Simulation summary

Task: estimate the DFT (PBEsol) result for Ba2CoMoO6 (Fm-3m) (at 5 GPa).
Answer: magnetic moment 0.3 μ_B/atom

Task: estimate the DFT (PBEsol) result for TiVO4 (Pmc21).
Answer: magnetic moment 0.2 μ_B/atom

Task: estimate the rev-vdW-DF2 result for BiVAs2Cl2 (P-6m2).
Answer: magnetic moment 0.1 μ_B/atom

Q: What does DFT (PBE) give for MoMn4BP (Cmc21)?
A: The magnetic moment is 0.3 μ_B/atom.

Task: estimate the WC result for TiNbO4 (I-4m2) (+1.6% strain along [110], no Poisson relaxation).
Answer: magnetic moment 0.1 μ_B/atom

Q: What does PBEsol+U give for ZnMnF4 (P4/mmm)?
A: The magnetic moment is 0.8 μ_B/atom.

Task: estimate the PBE+U result for Mn2TeO6 (P42/mnm).
Answer: magnetic moment 0.9 μ_B/atom

Task: estimate the DFT (r2SCAN) result for HfVS4 (P21/m).
Answer: magnetic moment 0.2 μ_B/atom

Q: What does DFT (PBEsol) give for LaMnAu2 (P4/mmm) ((001) biaxial strain, ε = +2%)?
A: The magnetic moment is 1.0 μ_B/atom.

Task: estimate the DFT-LDA result for NiGaAs (F-43m) (on the lattice of NiSiAs).
Answer: magnetic moment 0.0 μ_B/atom

Q: What does AM05 give for tetrataenite (NiFe) ((001) biaxial strain, ε = +1.5%)?
A: The magnetic moment is 1.6 μ_B/atom.
Measurements on unstrained Fe0.5Ni0.5 (alloy, Fm-3m) find a saturation moment per atom of 1.56 μB (single crystal, 300 K, disordered, volume magnetization).

Task: estimate the DFT (PBE) result for L10 PtFe (P4/mmm).
Answer: magnetic moment 1.7 μ_B/atom
In the lab, it shows a net moment of 1.7 μB/atom.

Task: estimate the DFT (r2SCAN) result for Fe2Ni (P-3m1).
Answer: magnetic moment 2.1 μ_B/atom

Task: estimate the DFT (r2SCAN) result for Nb5Mn5Si6 (P31m).
Answer: magnetic moment 0.9 μ_B/atom

Q: What does DFT (r2SCAN) give for SrMn2Sb2O7 (R32)?
A: The magnetic moment is 0.7 μ_B/atom.

Q: What does optB88-vdW give for BaCrSb2 (I4/mmm)?
A: The magnetic moment is 0.0 μ_B/atom.

Q: What does DFT (PBEsol) give for MnCo (P4/mmm) (-3% biaxial (110) strain at constant perpendicular cell length)?
A: The magnetic moment is 0.3 μ_B/atom.

Task: estimate the PW91 result for 2H-AgNiO2 (P63/mmc).
Answer: magnetic moment 0.2 μ_B/atom

Task: estimate the LDA (VWN) result for MgCr2S4 (Fd-3m).
Answer: magnetic moment 0.9 μ_B/atom

Q: What does SCAN give for La3FeAl2O9 (P4/mmm)?
A: The magnetic moment is 0.2 μ_B/atom.

Q: What does WC give for Co2AgAl (P-6m2)?
A: The magnetic moment is 0.5 μ_B/atom.

Task: estimate the DFT (PBEsol) result for FeCo2NiB4 (Amm2) (uniaxial strain ∥ [001]: -1.2%).
Answer: magnetic moment 0.0 μ_B/atom

Task: estimate the rev-vdW-DF2 result for Bi2CoNiO6 (P4mm) (uniaxial strain ∥ [001]: -2%).
Answer: magnetic moment 0.1 μ_B/atom

Task: estimate the revPBE result for NbTi3O8 (C2/m) (uniaxial strain ∥ [100]: -1.2%) (remark: doubtful: the run may have ended in a false, metastable or unconverged electronic or spin state).
Answer: magnetic moment 0.0 μ_B/atom

Q: What does AM05 give for Cs2LiFeF6 (P-3m1)?
A: The magnetic moment is 0.5 μ_B/atom.

Task: estimate the DFT (PBEsol) result for FeO (Fm-3m) (started as rocksalt).
Answer: magnetic moment 2.0 μ_B/atom

Q: What does PBE+U give for Gd2CoAl3 (P63/mmc)?
A: The magnetic moment is 2.5 μ_B/atom.

Q: What does LAK give for RuNbO4 (Cmmm)?
A: The magnetic moment is 0.2 μ_B/atom.

Q: What does DFT-LDA give for WCrCN (I-4m2) (at 2 GPa)?
A: The magnetic moment is 0.4 μ_B/atom.

Q: What does optB86b-vdW give for CdMnPI (Cm) ((001) biaxial strain, ε = -2%)?
A: The magnetic moment is 0.0 μ_B/atom.

Q: What does DFT (PBEsol) give for cobaltous carbonate (CoCO3) (R-3c)?
A: The magnetic moment is 0.0 μ_B/atom.

Task: estimate the hybrid DFT (HSE06) result for CdI2-type cobaltous bromide.
Answer: magnetic moment 1.0 μ_B/atom